As measured, OSiSr3 (Pnma) has an optical gap of 0.84 eV (from a Tauc plot for a direct gap, at room temperature, by diffuse reflectance, on a pressed powder). Within HISS+SOC, cubic antiperovskite OSiSr3 in Pm-3m is found to have a computed E_g^dir of 0.417 eV and a direction-averaged hole mass m_h (harmonic mean) of 0.090 mₑ. rhombohedral B7Bi3P2Sb2 in R3m (under 5 GPa) was studied in TASK, where its computed E_g^dir equals 0.369 eV. Cd6ZnS7 in R3m was studied in DFT-LDA, where its computed E_g^dir equals 0.911 eV. trigonal HfPt3S8 in P-3m1 was studied in optB88-vdW, where its computed E_g^dir equals 1.007 eV. W2OF8 in C2/m (+3.6% biaxial strain in the (001) plane) was studied in HISS, where its computed E_g^dir equals 1.765 eV. rhombohedral BIn4P5 in R3m was studied in HSE (remark: doubtful), where its computed E_g^dir equals 0.373 eV. As measured, In0.5Al0.5P (zincblende random alloy, F-43m) has a smallest direct gap of 2.6 eV (film, low-temperature optical absorption). rhombohedral AlInP2 in R3m (under biaxial strain of +3% in the (11-20) plane, other dimensions fixed) was studied in r2SCAN+D4, where its computed E_g^dir equals 1.405 eV. tetragonal Li3NaTe2 in P-4m2 was studied in WC, where its computed E_g^dir equals 2.526 eV. trigonal As2Bi4Se3 in P-3m1 (uniaxial [1-100] strain of -3%) was studied in B3LYP, where its computed E_g^dir equals 1.189 eV. Within RS-DDH, monoclinic CsF4KO2W in Cm is found to have a computed E_g^dir of 6.787 eV. Ge2As2S2Te3 in R3m was studied in HISS+SOC, where its computed E_g^dir equals 0.185 eV. In the lab, unstrained BeO (P63mc) shows a band gap of 10.6 eV. Within B3PW91, wurtzite BeO in P63mc (-2.25% uniaxial strain along [0001]) is found to have a computed E_g^dir of 9.913 eV. Within MN12-L, MoN2 in P63/mmc (+2.4% uniaxial strain along [11-20]) is found to have a computed E_g^dir of 1.138 eV. Within evGW@r2SCAN, half-Heusler GePtTi (under uniaxial strain of +1.5% in the [110] direction, other dimensions fixed) is found to have a computed E_g^dir of 2.312 eV. As measured, unstrained Mg3O8V2 (Cmce) has an optical gap of 3.85 eV (fundamental absorption boundary, optical absorption). orthorhombic Mg3O8V2 in Cmce (uniaxial [001] strain of +2.4%) was studied in PBE0, where its computed E_g^dir equals 5.747 eV. Within r²SCAN, orthorhombic FSSc in Pnma is found to have a computed E_g^dir of 2.504 eV. trigonal GaSe3Sn in P-31m was studied in HISS, where its computed E_g^dir equals 1.289 eV. Ga5SbAs4 in I-4m2 was studied in HSE, where its computed E_g^dir equals 0.919 eV and its direction-averaged hole mass m_h (harmonic mean) equals 0.122 mₑ. Within DD-r2SCANH, ZnSiN2 in I-42d (-0.5% biaxial strain in the (001) plane) is found to have a computed E_g^dir of 5.439 eV. Within B3LYP+SOC, monoclinic As3CdGeIn2Sb in Cm (uniaxial [010] strain of -0.75%) is found to have a computed E_g^dir of 0.427 eV, a strain energy per atom of 0.312 meV/atom and a uniaxial stress (+ tensile, − compressive) of -0.541 GPa. Within GGA-PBEsol, cubic CaO4Sr3 in Pm-3m (uniaxial [001] strain of -0.5%) is found to have a computed E_g^dir of 3.138 eV. Si4C3Ge in I-42m (+1% uniaxial strain along [110]) was studied in MN12-SX, where its computed E_g^dir equals 0.970 eV. Within GW (G0W0 from PBEsol), rhombohedral S2SeTe2Zn5 in R3m is found to have a computed E_g^dir of 1.199 eV. trigonal BiO6PSr in P312 (same cell size and shape as BaBiPO6) was studied in r²SCAN, where its computed E_g^dir equals 1.968 eV. monoclinic AlAsBiP in Cc was studied in GGA-PBEsol (remark: doubtful: the gap is so narrow that the bands may be crossed or inverted), where its computed E_g^dir equals 0.718 eV. Within DFT-LDA, GaTaSe4 in P2/c (remark: doubtful: the gap is so narrow that the bands may be crossed or inverted) is found to have a computed E_g^dir of 0.462 eV. orthorhombic CClN in Pmmn was studied in DFT-LDA, where its computed E_g^dir equals 5.629 eV. Within GW (G0W0 from r2SCAN), HgBe3S2Se2 in Pmm2 is found to have a computed E_g^dir of 2.750 eV. monoclinic Ag2O6PV in C2/m was studied in GLLB-SC, where its computed E_g^dir equals 3.283 eV. As measured, GaSe (P63mc) has a band gap of 2.3 eV (film, 3 layers, 77 K, scanning tunnelling spectroscopy). Within HSE06+D3(BJ), δ-GaSe in P63mc (under uniaxial strain of +2% in the [11-20] direction, other dimensions fixed) is found to have a computed E_g^dir of 1.645 eV. SnGe5Si2 in Cmm2 (+3% biaxial strain in the (001) plane) was studied in HISS+SOC (remark: doubtful), where its computed E_g^dir equals 0.529 eV. trigonal H2Mg2O3 in P-3m1 (uniaxial [11-20] strain of -3%) was studied in DD-r2SCANH, where its computed E_g^dir equals 8.127 eV.